Simulation summary

PET-OMAD-S (machine-learned potential) predicts that Zn2SSe (space group P3m1) has a formation energy per atom of -0.7 eV/atom.

DFT-LDA gives MgPdBi (space group F-43m) a formation energy per atom of -0.5 eV/atom.

GGA-PBE predicts that D022-TiGa3 has a formation energy per atom of -0.4 eV/atom.

GGA-PBE gives CdZn2SSe2 (space group I-4m2) a formation energy per atom of -0.7 eV/atom.

GGA-PBEsol gives lead metatantalate (space group P-31m) a formation energy per atom of -2.6 eV/atom.

GGA-PBEsol gives AlGaP2 (space group P-4m2) a formation energy per atom of -0.5 eV/atom.

PET-OMat-S (machine-learned potential) gives ScAlN2 (space group R3m) a formation energy per atom of -1.4 eV/atom.

MACE-MPA-0 (machine-learned potential) predicts that LiScS2 (space group R-3m) has a formation energy per atom of -1.8 eV/atom.

PET-OMAD-S (machine-learned potential) gives AlB2-type niobium diboride (space group P6/mmm) a formation energy per atom of -0.8 eV/atom. As measured, it has a formation enthalpy of -251.2 kJ/mol (298 K).

PET-OMAD-S (machine-learned potential) predicts that palladium monosulfide (space group P42/mmc) has a formation energy per atom of -0.4 eV/atom. When PdS (P42/m) is measured, the formation enthalpy is -75 kJ/mol, or -0.389 eV/atom.

GGA-PBEsol predicts that AlB2-type vanadium diboride (space group P6/mmm) has a formation energy per atom of -0.8 eV/atom. When it is measured, the formation enthalpy is -212.1 kJ/mol (298 K, solute-solvent drop calorimetry).

GGA-PBE predicts that rutile-type iridium(IV) oxide has a formation energy per atom of -0.8 eV/atom. In experiments on IrO2 (P42/mnm), the formation enthalpy is -241.5 kJ/mol (298 K).